First-principles data

Compound; Space group; Case; Method; Remark; Result; experiment
LiHgP; R3m; neutral vacant Li site (Va_Li), +3% biaxial (111) strain, 24-atom supercell, elemental reference states; PET-OMat-S+D3(BJ) (machine-learned potential); -; defect formation energy 1.77 eV; -
Ge5Si; P21; neutral Ge-on-Si antisite, 24-atom cell, Ge-rich; PBEsol; -; defect formation energy 0.06 eV; -
TaNbAs4; Cm; (010) surface, 5.1 Å film; MACE-MPA-0 (machine-learned potential); -; surface energy γ 1.53 J/m²; -
Ge3Si3N8; R3; C at the N position (C_N) (next to 3 Si), 1 out of 16; PBE; -; "net μ_spin per cell 1 μ_B; maximum site-projected spin moment 0.788 μ_B"; -
SrPtGe3; I4mm; -; PET-OMat-S (machine-learned potential); -; average volume per atom 21.1 Å3/atom; -
CuPt-ordered InGaP2; R3m; (11-20) surface, 6.0 Å film; HSE06@PBE; -; valence band maximum below the vacuum level 5.68 eV; -
FeGaCl6; R3; atomically thin sheet, 1 ML; LDA; doubtful: the cells may be in different spin or electronic states, so their differences needn't come from the stated change; CBM depth below vacuum 6.75 eV; -
15R-ZnS; R3m; (11-20)-oriented surface, 7.6 Å slab; PBEsol; -; surface energy γ 0.50 J/m²; -
zinc-blende CdO; -; (110)-oriented surface, 5.4 Å slab; PBE; -; calculated E_g 0.78 eV; bulk CdO (Fm-3m): band gap 0.84 eV (100 K, thermoreflectance)
TiNbC2; R-3m; (11-20)-oriented surface, 7.7 Å slab; r2SCAN; -; vacuum work function 3.80 eV; -
BiSbSTe2; R3m; neutral Sb antisite on the Bi site (Sb_Bi), 35-atom simulation cell, with respect to the elemental phases; PET-MAD-S 1.6+D3(BJ) (machine-learned potential); -; defect formation energy 0.35 eV; -
FeGa3; P4_2/mnm; -; PBE; -; "cell parameter a 6.281 Å; unit cell dimension c 6.581 Å; D_calc 6.780 g/cm³; nearest-neighbor distance averaged over all atoms 2.386 Å; separation of the closest pair of atoms 2.371 Å"; a = 6.265, c = 6.559 Å (295 K, X-ray powder diffraction)
Mo4Se5S3; Cm; neutral vacant Se site (Va_Se) (site 5 of 5), supercell of 24 atoms; r2SCAN; -; "calculated largest energy gap near the Fermi level 0.207 eV; calculated E_LUMO − E_HOMO 0.207 eV"; -
hcp Y; P63/mmc; neutral C interstitial, 36-atom cell, from the pure elements; PET-OMat-S (machine-learned potential); -; defect formation energy -0.63 eV; -
CoFe; Pm-3m; (110)-oriented surface, 3.9 Å slab; LDA; -; vacuum work function 5.15 eV; -
Ni2GaBi; Pmn2_1; (100)-oriented surface, 4.0 Å slab; vdW-DF-C09; -; vacuum work function 4.27 eV; -
ScAlO3; R-3; -; rigid-ion Morse (force field); -; average volume per atom 10.0 Å3/atom; ScAlO3 (Pnma): volume 9.30 Å³/atom (diffraction)
3C-GaP; -; (110)-oriented surface, 9.7 Å slab; PBE; -; CBM depth below vacuum 4.29 eV; electron affinity 3.45 eV (single crystal, (110) face, cleaved surface, approximate preliminary value, photoemission)
hcp Pd; P63/mmc; neutral N interstitial, 36-atom cell, from the pure elements; PET-OMAD-S (machine-learned potential); -; defect formation energy 0.76 eV; -
In10Sb3PAs6; P1; -; PBEsol; -; formation energy -0.15 eV per atom; -
Mg4SnGeSi2N8; P1; -; LDA; -; harmonic average of the effective mass of holes over crystal directions 1.880 m_e; -
LaSi2NbO8; I-4m2; (100)-oriented surface, 3.4 Å slab; HSE06@PBE; -; valence band maximum below the vacuum level 7.94 eV; -
BaHfO2; R3m; (11-20)-oriented surface, 7.3 Å slab; PBE; doubtful: it includes the strain energy of another functional's geometry; surface energy γ 0.00 J/m²; -
In2SSe; -; sheet; HSE06@PBE; -; calculated E_g 2.20 eV; -